DFT results

| Crystal | Space group | System | Functional | Theoretical band gap [eV] | expt. |
|---|---|---|---|---|---|
| GaAl2BP4 | Amm2, orthorhombic | - | WC | 0.81 | - |
| zirconium carbosulfide MAX phase | - | biaxially strained by +3% in the (10-10) plane, cell otherwise fixed | HSE03 | 0.00 | unstrained Zr2CS (211 MAX phase, hexagonal, P63/mmc): band gap = 0 eV (metallic, no gap) |